formula & symmetry & case & measured & theory & remark & result \\
\hline
Heusler TiCo$_{2}$Sn & Fm$\bar{3}$m & - & volume = 14.02 Å³/atom (diffraction) & PET-OMat-S (machine-learned potential) & - & volume 14.1 Å³/atom \\
trigonal Al$_{2}$NP & P3m1 & - & - & PBE & - & volume 15.2 Å³/atom \\
orthorhombic ordered Si$_{0.5}$Ge$_{0.5}$ & Pmma & m/n superlattice, m = 2, n = 2 & - & GFN1-xTB (tight binding) & - & volume 23.1 Å³/atom \\
monoclinic ZrSnSe$_{4}$ & P2/m & - & - & PBEsol & doubtful & density of states within about 0.4 eV of the Fermi level 0.268 states/eV per atom \\
FeSeS & P2/m & 1 + 1 superlattice & - & PBE+U & - & hole mass (harmonic mean over directions) 0.522 m_e \\
InTe & - & atomically thin sheet, parallel-stacked bilayer, Te on top of Te & - & HSE06@PBE & - & computed band gap 1.80 eV \\
trigonal BaAl$_{2}$PbSi & P3m1 & - & - & MACE-MPA-0 (machine-learned potential) & - & volume 27.7 Å³/atom \\
ordered AlSe$_{0.5}$S$_{0.5}$ & - & atomically thin sheet, two monolayers stacked with a 180° twist, selenium above sulfur & - & HSEsol & - & computed band gap 2.48 eV \\
trigonal HfTiCN & P3m1 & m/n superlattice, m = 1, n = 1 & - & PBE & - & density of states within about 0.4 eV of the Fermi level 0.370 states/eV per atom \\
tetragonal ordered Cd$_{0.25}$Mg$_{0.25}$Zn$_{0.5}$Se$_{0.5}$S$_{0.5}$ & P$\bar{4}$2m & m/n superlattice, m = 2, n = 2 & - & PBE & - & density 4.231 g/cm³; mean distance to the nearest neighbour 2.459 Å; lattice constant a 5.747 Å; lattice constant c 11.63 Å; mean distance from Se to its 4 nearest neighbours 2.547 Å; mean distance from S to its 4 nearest neighbours 2.456 Å \\
BiSbSe$_{2}$Te & - & atomically thin sheet, parallel-stacked bilayer, Se on top of Se & - & PBE+D3(BJ) & - & binding energy of the two layers 0.223 J/m² \\
2H-CuGaO2 & P63/mmc & - & CuGaO2 (phase not stated): optical gap = 3.6 eV (direct absorption edge, at F and L points) & HSE06 & - & computed band gap 2.47 eV \\